Simulation summary

Compound, Space group, System, Theory, Calculated band gap [eV], measured
(001)-oriented Zr8Au surface, I4/mmm, film thickness 6.3 Å, HSE06 hybrid DFT, 0.0, -
(100)-oriented ZrTi4Ir surface, C2/m, film thickness 16.1 Å, HSE06 hybrid DFT, 0.0, -
PbO, P4/nmm, -, B3PW91, 2.6, "band gap 1.9 eV (tetragonal alpha-PbO, optical measurement)"
HgZnS2, Pmc21, "(010) surface, 6.9 Å film", vdW-DF-C09, 1.6, -
(11-20)-oriented MnFe2Ni surface, P3m1, film thickness 6.1 Å, r2SCAN+rVV10, 0.0, -
Cs4PdPtNi2H12, C2/m, -, r2SCAN+rVV10, 0.0, -
(100)-oriented BaSrMgAs2 surface, Cmc21, film thickness 9.0 Å, r2SCAN meta-GGA, 0.9, -
Ga4N2PSb, Amm2, -, DFT-LDA, 0.0, -
SrCaTi2O6, I-42m, -, mBEEF, 2.6, -
Sr2YCu3O6, -, "(101)-cut slab, film thickness ~11 Å, plane indexed on the ordered lattice", HSE06 hybrid DFT, 0.0, -
Ba2CN2I2, C2/m, "(010) surface, 7.1 Å film", DFT (PBEsol), 3.0, -
(10-10)-oriented Sc2Au3In surface, P-3m1, film thickness 4.1 Å, HSE06 hybrid DFT, 0.0, -
(010)-oriented Rb2AgTaS4 surface, Fddd, film thickness 16.9 Å, HSEsol, 2.8, -
(110)-oriented PtPdCu2 surface, Fm-3m, film thickness 8.4 Å, HSE06 hybrid DFT, 0.0, -
(100)-oriented Ca2CrN3 surface, P-1, film thickness 4.7 Å, optB86b-vdW, 0.7, -
MoW3Si4Ge4, Immm, -, DFT (PBEsol), 0.0, -